C16H8Br2N2O2 in P2_1/c
functional: MACE-MPA-0+D3(BJ) (machine-learned potential)
remark: without LO-TO splitting
top optical phonon: 3182 cm⁻¹
experiment: highest zone-centre phonon 3283 cm⁻¹ (powder, infrared absorption in KBr)

CrW3C2N2 in P3m1
functional: MACE-MPA-0 (machine-learned potential)
remark: without LO-TO splitting
top optical phonon: 646 cm⁻¹

Sc3AsS3 in Cm
functional: PBEsol
remark: without LO-TO splitting
top optical phonon: 400 cm⁻¹

Hf4VC2N3 in I4mm
functional: SevenNet-l3i5 (machine-learned potential)
remark: without LO-TO splitting
top optical phonon: 757 cm⁻¹

C30H10F6N2O4S2 in P21/c
functional: rVV10
remark: without LO-TO splitting
top optical phonon: 3150 cm⁻¹

HfSnSe4 in P-3m1, under biaxial strain of +2% in the (0001) plane, other dimensions fixed
functional: r2SCAN+D3(BJ)
remark: without LO-TO splitting
top optical phonon: 253 cm⁻¹

Al2GeS in I-42d
functional: MACE-MPA-0 (machine-learned potential)
remark: without LO-TO splitting
top optical phonon: 378 cm⁻¹

TaAu in Cmme
functional: MACE-MPA-0 (machine-learned potential)
remark: without LO-TO splitting
top optical phonon: 138 cm⁻¹

Sr2GeO2S2 in C2/m
functional: PBEsol+D3
remark: without LO-TO splitting
top optical phonon: 659 cm⁻¹

Cu2Au3Sn in Cmmm
functional: PET-OMAD-S (machine-learned potential)
remark: without LO-TO splitting
top optical phonon: 157 cm⁻¹

BN in F-43m, under biaxial strain of +2% in the (111) plane
functional: PBEsol
remark: without LO-TO splitting
top optical phonon: 1044 cm⁻¹
experiment: unstrained BN (zinc blende (cubic), F-43m): highest zone-centre phonon 1056 cm⁻¹ (Raman scattering)

Ba2PtCu in Amm2
functional: PBEsol
remark: without LO-TO splitting
top optical phonon: 149 cm⁻¹

C14H8S6 in P2_1/c, at p = 2 GPa
functional: rVV10
remark: without LO-TO splitting
top optical phonon: 3213 cm⁻¹

EuPd5 in P6/mmm
functional: PET-OMat-S (machine-learned potential)
remark: without LO-TO splitting
top optical phonon: 251 cm⁻¹

Ti4AuIn3 in P4/mmm
functional: PBEsol
remark: without LO-TO splitting
top optical phonon: 240 cm⁻¹

RuRhNi3Al5 in P4mm
functional: PET-OMat-S (machine-learned potential)
remark: without LO-TO splitting
top optical phonon: 386 cm⁻¹